Calculated properties

| formula | symmetry | functional | remark | result | experiment |
|---|---|---|---|---|---|
| Na2In2GeS6 | Cc | vdW-DF2 | - | theoretical least direct gap 1.69 eV | band gap = 3.17 eV (powder, 298 K, UV-vis diffuse reflectance) |
| NaSb | P21/c | rVV10 | - | volume 30 Å³ per atom | volume = 29.80 Å³/atom (diffraction) |
| Pb2V2O5(SeO3)2 | P-1 | r2SCAN+D3 | - | volume 14 Å³ per atom | volume = 14.04 Å³/atom (293 K, diffraction) |
| rhombohedral titanium(III) fluoride | - | HSEsol | - | theoretical least direct gap 2.27 eV | - |
| cubic CsPbCl3 | Pm-3m | SCAN | - | lattice constant a 5.649 Å | a = 5.605 Å (perovskite, high-temperature form, above 47 C) |
| Tl4Nb2S11 | P-1 | revPBE+D3 | D3 may have made this false; it relaxed far from the starting structure | formation energy -0.6 eV per atom | - |
| bunsenite (nickel monoxide) | - | DFT-PBEsol | - | formation energy -0.6 eV per atom | formation enthalpy = -240 kJ/mol (rock salt) |
| pyrite-type ruthenium disulphide | - | optB88-vdW | - | lattice constant a 5.675 Å | a = 5.6 Å (pyrite, 298 K, X-ray diffraction) |
| GdIn3 | Pm-3m | vdW-DF3-opt2 | - | spin moment of Gd 7.00 μB | - |
| beta-lithium gallium oxide | - | rev-vdW-DF2 | - | elastic constant C33 157 GPa; elastic constant C44 48.5 GPa; elastic constant C66 50.2 GPa | - |
| YAu2 | I4/mmm | PET-MAD (a learned potential that was trained on r2SCAN), at its own relaxed structure and not DFT's | - | volume 21 Å³ per atom | - |
| BaTi4O9 | Pmmn | DFT (LDA) | - | lattice constant a 3.738 Å; lattice constant b 14.369 Å; lattice constant c 6.230 Å | a = 3.794, b = 14.527, c = 6.293 Å (on the paper's own axes) |